According to HSEsol, Y₄Ni₂Ru₂Ga intermetallic in Cm has a calculated Eg of 0.00 eV.
At the vdW-DF2 level, the (100) facet of calcium palladium nitride Ca₄Pd₂N in I4/mmm (slab thickness = 11.7 Å) shows a calculated Eg of 0.00 eV.
According to r2SCAN+SOC, the (100) facet of La₂Rh₂Pd intermetallic in Immm (slab thickness = 4.6 Å) has a calculated Eg of 0.00 eV.
According to DFT-PBEsol, the (11-20) surface of RbScTe2 in P63/mmc (8.5 Å film) has a calculated Eg of 1.29 eV.
According to DFT-HSE06, the (100) surface of Sr3SiO in Pnma (3.5 Å film) has a calculated Eg of 0.44 eV. Experiment gives Sr3SiO (Pnma) an optical gap of 0.84 eV (from a Tauc plot for a direct gap, at room temperature, by diffuse reflectance, on a pressed powder).
According to DFT-HSE06, the (001) surface of VOF in P41212 (9.1 Å film) has a calculated Eg of 2.16 eV.
At the r2SCAN0 level, Ba₂LuScAu₂Te₆ in C2/m shows a calculated Eg of 1.88 eV.
At the DFT-r2SCAN level, the titanium indium aluminum nitride Ti₃InAl₄N₈ in P3m1 shows a calculated Eg of 0.00 eV.
According to HSEsol, the (110) surface of MnFePtNi3 in P4mm (5.6 Å film) has a calculated Eg of 0.00 eV.
According to DFT-PBEsol, the (010) surface of ScHfAg in Pnma (9.5 Å film) has a calculated Eg of 0.00 eV.
According to HSEsol, the (101̄0) facet of Y₃NiIn₅ intermetallic in P6̄2m (slab thickness = 19.1 Å) has a calculated Eg of 0.00 eV.
At the DFT-HSE06 level, B2 ScIr(110) (slab thickness = 6.8 Å) shows a calculated Eg of 0.00 eV.
At the DFT (LDA) level, Ag₂Al₂S₃Te in C2 shows a calculated Eg of 1.40 eV.
According to DFT-HSE06, the (110) facet of lanthanum copper fluoride LaCu₂F₆ in C2/m (slab thickness = 3.7 Å) has a calculated Eg of 0.62 eV.
At the DFT-r2SCAN level, the (101̄0) facet of NbNi₂ intermetallic in P6₃/mmc (slab thickness = 12.3 Å) shows a calculated Eg of 0.00 eV.
At the DFT-PBEsol level, the (100) facet of strontium lead fluoride SrPb₂F₆ in Immm (slab thickness = 8.3 Å) shows a calculated Eg of 4.60 eV.